When MgCr3VS8 (space group R3m) is calculated with r2SCAN meta-GGA, the formation energy is -1.1 eV per atom.

When Zr5Sn3O (space group P63/mcm) is calculated with DFT (PBEsol), the formation energy is -1.1 eV per atom.

We ran r2SCAN+rVV10 on lead sesquioxide (space group P21/c) and found that its formation energy is -1.2 eV per atom. In experiments on it, the formation enthalpy is -491.7 kJ/mol (298 K).

We ran r2SCAN+U on Mn5V4O12 (space group C2/c) and found that its formation energy is -2.3 eV per atom.

We ran r2SCAN+U+rVV10 on rutile titanium dioxide and found that its formation energy is -3.3 eV per atom. As measured, it has a formation enthalpy of -943.9 kJ/mol, or -3.261 eV/atom (298 K, CODATA review of thermochemical data).

We ran DFT (PBEsol) on Ti4WC4 (space group I4/m) and found that its formation energy is -0.8 eV per atom.

When MgFe3O5 (space group Cmcm) is calculated with r2SCAN+U, the formation energy is -1.9 eV per atom.

When Zr3Co (space group Cmcm) is calculated with r2SCAN meta-GGA, the formation energy is -0.1 eV per atom.

When Zn2SeS (space group P-4m2) is calculated with r2SCAN meta-GGA, the formation energy is -0.9 eV per atom.

We ran r2SCAN+U on Mg2V4O9 (space group C2/c) and found that its formation energy is -2.6 eV per atom.

We ran HSE06+D3 on Cd4ZnSe5 (space group R3m) and found that its formation energy is -0.7 eV per atom.

When alpha-B (space group R-3m) is calculated with r2SCAN+rVV10, the formation energy is 0.0 eV per atom. When B (amorphous) is measured, the formation enthalpy is 0.9 kcal/mol (298 K).

We ran r2SCAN meta-GGA on Si3As4 (space group P-43m) and found that its formation energy is -0.1 eV per atom.

When TiAuAl (space group P63/mmc) is calculated with r2SCAN meta-GGA, the formation energy is -0.6 eV per atom.

We ran r2SCAN meta-GGA on W3Mn3C (space group Fd-3m) and found that its formation energy is 0.0 eV per atom.

We ran r2SCAN meta-GGA on Fe5Co (space group Cmmm) and found that its formation energy is -0.1 eV per atom.

We ran r2SCAN meta-GGA on Fe2BiO (space group P21/m) and found that its formation energy is -0.4 eV per atom.

We ran r2SCAN meta-GGA on HfFe3Co8Ga4 (space group R-3m) and found that its formation energy is -0.3 eV per atom.

When CrVMoO7 (space group P-1) is calculated with HSE06 hybrid DFT, the formation energy is -2.2 eV per atom.

When AgCuZnGeTe4 (space group I-4) is calculated with r2SCAN+rVV10, the formation energy is -0.2 eV per atom.

We ran r2SCAN meta-GGA on LiCa2 (space group P4/nmm) and found that its formation energy is 0.0 eV per atom.

When V3Al (space group Pm-3n) is calculated with r2SCAN meta-GGA, the formation energy is -0.2 eV per atom.

We ran r2SCAN meta-GGA on indium vanadate-I and found that its formation energy is -2.3 eV per atom.

We ran r2SCAN+U on Na2VO3 (space group Pnma) and found that its formation energy is -2.3 eV per atom.